First-principles data

PET-OMAD-S (machine-learned potential) gives Sr<sub>4</sub>YTe<sub>5</sub> (No. 87) an E<sub>form</sub> of -1.64 eV atom⁻¹.

HISS predicts that the (001) facet of vanadium(III) oxyfluoride (VOF) (No. 92) (12.1 Å thick) has a net magnetization of 0.67 Bohr magnetons per atom.

HSE06 hybrid DFT gives monoclinic CoGe (C2/m) a calculated VBM–CBM gap of 0.00 eV. Experiment gives CoGe (P213) a band gap of 0 eV (metallic, no gap).

GGA-PBEsol gives the (001) surface of RbHgBr3 (C2/m) (20.4 Å film) a surface energy of 0.07 J m⁻².

DFT-LDA predicts that Bi substituting for S (site 2 of 2) in 4H-SnS2 (P63mc) (1 in 16) (remark: doubtful: it includes the strain energy of another functional's geometry) has a ΔE<sub>sub</sub> of 1.88 eV.

r²SCAN+D3(BJ) gives a 2D form of BaBi<sub>2</sub>O<sub>4</sub> (No. 166) (3-layer stack) an electron affinity χ of 2.05 eV.

HSEsol gives a neutral Cu<sub>i</sub> center in Sc<sub>2</sub>FeS<sub>4</sub> (No. 141) (28 atoms per supercell) a total spin magnetic moment of the cell of 15 μB and a largest atomic spin magnetic moment of 3.443 μB.

GGA-PBEsol predicts that Sc<sub>3</sub>AsTe<sub>2</sub> (No. 15) has an E<sub>form</sub> of -1.29 eV atom⁻¹.

r2SCAN meta-GGA predicts that a neutral Ti<sub>Si</sub> center (next to 1 Ni, 3 Si and 3 Ti) in Ti<sub>2</sub>CoNi<sub>2</sub>Si<sub>10</sub> (No. 166) (45 atoms per supercell, pure elements as reference) has a formation energy E<sub>f</sub> of 1.22 eV.

HSE06 hybrid DFT gives HgZnTe<sub>2</sub> (No. 156) a calculated largest spacing between adjacent energy levels near the Fermi level of 0.709 eV and a calculated highest occupied to lowest unoccupied eigenvalue gap of 0.709 eV.

vdW-DF2 gives a neutral Zr<sub>Nb</sub> center in Zr<sub>3</sub>NbC<sub>2</sub>N<sub>2</sub> (No. 166) (32 atoms per supercell, pure elements as reference) (remark: doubtful: it includes the strain energy of another functional's geometry) a formation energy E<sub>f</sub> of -0.40 eV.

MACE-MPA-0 (machine-learned potential) gives AlB<sub>2</sub>As<sub>3</sub> (No. 119) a volume per atom of 16.7 Å³/atom.

HSE06 hybrid DFT gives AuNiSb(110) (No. 216) (6.4 Å thick) a workfunction of 4.73 eV.

HSE06 hybrid DFT predicts that a Ge<sub>O</sub> center in zircon-type gadolinium vanadate (1 out of 24) (remark: doubtful) has a calculated largest spacing between adjacent energy levels near the Fermi level of 1.637 eV.

GGA-PBEsol gives a neutral Va<sub>Sc</sub> center in ScNiAlO<sub>4</sub> (No. 74) (28 atoms per supercell, pure elements as reference) (remark: not the ground state; doubtful) a formation energy E<sub>f</sub> of 10.12 eV.

BEEF-vdW predicts that CoAuIn<sub>3</sub>(11-20) (No. 156) (4.5 Å thick) has a workfunction of 4.36 eV.

PBEsol+D3 predicts that a (110) film of In2PSb (about 9 Å thick, with As for the outermost P) has a valence band maximum below the vacuum level of 4.70 eV.

LMBJ gives barite-type strontium sulfate a calculated largest spacing between adjacent energy levels near the Fermi level of 9.260 eV and a calculated highest occupied to lowest unoccupied eigenvalue gap of 9.260 eV.

r²SCAN+rVV10 predicts that Cs<sub>2</sub>RbFeF<sub>6</sub>(110) (No. 225) (13.0 Å thick) has an electron affinity χ of 3.32 eV.

r2SCAN meta-GGA predicts that Ga<sub>2</sub>Si<sub>2</sub>O<sub>7</sub> (No. 12) has a volume per atom of 10.4 Å³/atom.

HSE06 hybrid DFT gives a neutral Va<sub>O</sub> center (site 2 of 2) in double perovskite Pb<sub>2</sub>CoTeO<sub>6</sub> (No. 12) (30 atoms per supercell, pure elements as reference) a formation energy E<sub>f</sub> of 2.10 eV.

r²SCAN+D3(BJ)-ATM predicts that Nb<sub>5</sub>WC<sub>2</sub>N<sub>4</sub> (No. 156) has a density of states within about 0.4 eV of the Fermi energy of 0.279 states/eV per atom.

r2SCAN meta-GGA predicts that an As<sub>Ge</sub> center (site 1 of 7) in Ge<sub>7</sub>Si<sub>6</sub>C<sub>3</sub> (No. 160) (x_As = 4.76%) has a density of states within about 0.4 eV of the Fermi energy of 0.160 states/eV per atom.

SevenNet-0 (machine-learned potential) predicts that Ba<sub>2</sub>Pb<sub>4</sub>HfO<sub>8</sub> (No. 139) has an E<sub>form</sub> of -1.92 eV atom⁻¹.